Calculated properties

We ran r²SCAN on rhombohedral Bi1 Fe2 La1 O6 [R32] and found that its magnetization M is 1.0 μ_B/atom.
When tetragonal As1 Cl1 Mg2 [P4/mmm] is calculated with rSCAN, the V/N is 20 Å³/atom.
We ran HSE06 on hexagonal As2 Ta1 [P6₄22] (remark: without LO-TO splitting) and found that its top zone-centre optical mode is 221 cm-1. In the lab, As2 Ta1 (monoclinic, C2/m) shows a highest zone-centre phonon of 286.3 cm⁻¹ (single crystal, 10 K, polarized Raman scattering).
When monoclinic Ca2 Pb1 Se4 Sr1 [P2/m] is calculated with r²SCAN-L, the theoretical band-gap energy is 2.5 eV.
When cubic I1 K2 O6 Y1 [Fm-3m] is calculated with BLYP, the V/N is 15 Å³/atom.
We ran PBEsol on rhombohedral Hg2 S5 Se1 Zn4 [R3m] ((0001) in-plane biaxial strain of -1%) and found that its V/N is 21 Å³/atom.
We ran HSE06 on orthorhombic Ge1 Ti1 [Cmcm] and found that its DOS within ~0.2 eV of EF is 0.362 states/eV per atom.
We ran MN12-SX on trigonal C2 Hf1 Si1 [P3m1] (-1% [0001] uniaxial strain) and found that its theoretical band-gap energy is 2.2 eV.
When monoclinic Cd2 Mg2 Se5 Te1 Zn2 [Pm] is calculated with HSE06, the theoretical band-gap energy is 1.9 eV.
We ran PET-OMat-S (machine-learned potential) on LiHfIrSn [F-43m] and found that its polycrystalline longitudinal sound velocity is 4.449 km/s, its polycrystalline transverse sound velocity is 2.450 km/s and its Debye temperature ΘD from the average sound velocity is 317.2 K.
When trigonal Bi2 Cs1 In5 [P3m1] (using the CsNa₅Bi₂ cell parameters) is calculated with r²SCAN, the avg. NN distance rNN is 3.243 angstrom and the average distance from the In site to its first coordination shell is 3.395 angstrom.
We ran r²SCAN on trigonal H6 In1 Ru1 Tl1 [P312] and found that its G_VRH is 18.44 GPa, its Young's modulus E in the Hill approximation is 48.63 GPa, its C11 is 103.2 GPa, its C12 is 61.91 GPa and its C13 is 16.79 GPa.